DFT results

Pb6STe5 [C2/m, No. 12], biaxial ε_∥ = +1%, (010) plane by r2SCAN meta-GGA -> V/N 33.8 Å³ per atom
K2PdH6 [Fm-3m, No. 225] by WC -> compression modulus 16 GPa
Sr2TiNbO6 [I4/m] by r2SCAN meta-GGA -> V/N 12.6 Å³ per atom
TiVN2 [C2/m, No. 12] by LAK -> electronic density of states near the Fermi level (within about 0.2 eV) 0.310 states/eV per atom
GeO [Cmce, No. 64] by GGA-PBEsol -> V/N 14.3 Å³ per atom
C4Cl3CoO4Sn [R3, No. 146] by rVV10 -> ΔE_f -0.90 eV/atom
ScInS2 [P6_3/mmc, No. 194], biaxial ε_∥ = +0.5%, (10-10) plane by r2SCAN+rVV10+SOC -> V/N 22.3 Å³ per atom
Pt3Cu5 [Cmmm, No. 65] by DFT-LDA -> electronic density of states near the Fermi level (within about 0.2 eV) 0.560 states/eV per atom
HgTa2O6 [P42/mnm], +1.5% biaxial strain in the (001) plane by SevenNet-l3i5 (machine-learned potential) -> V/N 13.4 Å³ per atom
Pb5Se4Te [R3m, No. 160] by AM05 (remark: doubtful: it includes the strain energy of another functional's geometry) -> ΔE_f -0.33 eV/atom
Zr2IrRu3 [R-3m, No. 166], +1.5% biaxial strain in (0001), no Poisson relaxation by GGA-PBEsol (remark: doubtful: the average over energy may be far from the value at the Fermi level itself, and can even change the other way) -> electronic density of states near the Fermi level (within about 0.2 eV) 1.173 states/eV per atom
Hf2Sn3S10 [P-3m1] by DFT-LDA -> calculated band gap 0.94 eV
Y3TaSe7 [Cmcm, No. 63] by MACE-MPA-0 (machine-learned potential) -> V/N 26.4 Å³ per atom
HfV2SnS8 [P2/m, No. 10], ferromagnetic by r2SCAN+D3(BJ) -> net spin moment 0.17 μB/atom
NbIrGe [P-42m, No. 111] by PET-OMat-S (machine-learned potential) -> elastic modulus C44 60.39 GPa, Poisson's ratio ν_H in the Hill approximation 0.338, aggregate compressional wave velocity V_P 4.863 km/s, v_t (polycrystal) 2.408 km/s, θ_D from elastic constants 303.2 K
KAg3ZnC6N6 [P312, No. 149] by HLE16 -> m_e* 1.37 mₑ
Cr2NbVO8 [Pmmm, No. 47] by GGA-PBEsol -> net spin moment 0.50 μB/atom
Ga4TeSe3 [P63mc], +0.5% uniaxial strain along [1-100] by r2SCAN+D4 -> m_e* 0.12 mₑ
CaTiF6 [Fm-3m] by HSE06 hybrid DFT (remark: doubtful: it includes the strain energy of another functional's geometry) -> ΔE_f -3.83 eV/atom
Pt3Cu2 [R-3m] by PET-OMAD-S (machine-learned potential) -> compression modulus 220 GPa
Sr2AgAuBi2 [P-4m2, No. 115], under uniaxial strain of -2% in the [100] direction by r2SCAN meta-GGA -> V/N 30.3 Å³ per atom
Hf2TaSnS8 [P3m1, No. 156] by rSCAN -> electronic density of states near the Fermi level (within about 0.4 eV) 0.217 states/eV per atom
Sc5HfMn4 [P4/mmm, No. 123] by PET-OMat-S (machine-learned potential) (remark: doubtful: it relaxed to a cell whose proportions differ from the given one's by over 8%) -> wavenumber of the lowest-lying optical phonon at the Brillouin zone centre (negative if imaginary) 46.59 cm-1
Nb3TiC2Ge2 [P3m1, No. 156] by rMS-RPBEl -> ΔE_f -0.67 eV/atom
RbNaMnF5 [Pmmm] by r2SCAN meta-GGA -> maximum local spin moment 3.724 μ_B
Al4InGaP4As2 [Cm, No. 8] by r2SCAN meta-GGA -> hole effective mass (harmonic mean over directions) 0.294 mₑ
Sc3SnO2 [P6_3/mmc, No. 194], lattice parameters set to Sc3SnN2 values by GGA-PBEsol -> elastic modulus C33 205.7 GPa, elastic modulus C44 80.45 GPa, Poisson's ratio ν_H in the Hill approximation 0.241, aggregate compressional wave velocity V_P 6.382 km/s, v_t (polycrystal) 3.729 km/s, θ_D from elastic constants 503.1 K
Y6ScInN8 [P2/m, No. 10], under uniaxial strain of -1.6% in the [100] direction by GGA-PBEsol -> hole effective mass (harmonic mean over directions) 0.454 mₑ, strain energy 3.211 meV atom⁻¹, σ_uniaxial (tensile > 0) -4.639 GPa
TiTaWCo [F-43m] by TM -> V/N 14.9 Å³ per atom
SiO2 [I4/m, No. 87] by HSE06 hybrid DFT -> calculated lowest direct bandgap 8.492 eV; vs experiment: SiO2 (P42/mnm): optical gap = 8.75 eV (single crystal, 290 K, optical absorption threshold)
TiCu3 [Fm-3m, No. 225] by HSE06 hybrid DFT (remark: doubtful: it includes the strain energy of another functional's geometry) -> ΔE_f 0.02 eV/atom
YAgSn [P63mc], +3.6% biaxial strain in the (0001) plane by r2SCAN meta-GGA -> electronic density of states near the Fermi level (within about 0.2 eV) 0.153 states/eV per atom, strain energy 33.03 meV atom⁻¹, average in-plane normal stress (+ tensile, − compressive) 5.792 GPa